{"compound": "trigonal Cu4AlGa3O8", "space_group": "P-3m1", "method": "DFT (LDA)", "calculated bandgap [eV]": 1.10}
{"compound": "BaPI", "space_group": "Cc", "system": "-1.2% biaxial strain in the (100) plane", "method": "HSE06@PBE", "calculated bandgap [eV]": 0.81}
{"compound": "rhombohedral LaWN3", "measured": "band gap = 1.2 eV (powder)", "method": "DFT (PBE)", "calculated bandgap [eV]": 0.99}
{"compound": "rock-salt AgBr", "space_group": "Fm-3m", "system": "at 2 GPa", "measured": "AgBr (Fm-3m) at ambient pressure: band gap = 2.8 eV", "method": "DFT (LDA)", "calculated bandgap [eV]": 0.38}
{"compound": "orthorhombic NbOS", "space_group": "Cmmm", "system": "at 6 GPa", "method": "DFT (r2SCAN)", "calculated bandgap [eV]": 0.00}
{"compound": "rhombohedral Cd5Se2Te3", "space_group": "R3m", "system": "on the lattice of Hg5Se2Te3", "measured": "unstrained CdSe0.4Te0.6 (alloy): band gap = 1.32 eV (minimum of gap versus composition)", "method": "DFT (PBE)", "remark": "doubtful: the gap is so narrow that the bands may be crossed or inverted", "calculated bandgap [eV]": 0.12}
{"compound": "K2NaFeF6", "space_group": "Fm-3m", "system": "on the lattice of Rb2NaFeF6", "method": "hybrid DFT (HSE06)", "calculated bandgap [eV]": 5.14}
{"compound": "tetragonal BaAl2HfO6", "space_group": "I-42m", "method": "mBJ", "calculated bandgap [eV]": 4.85}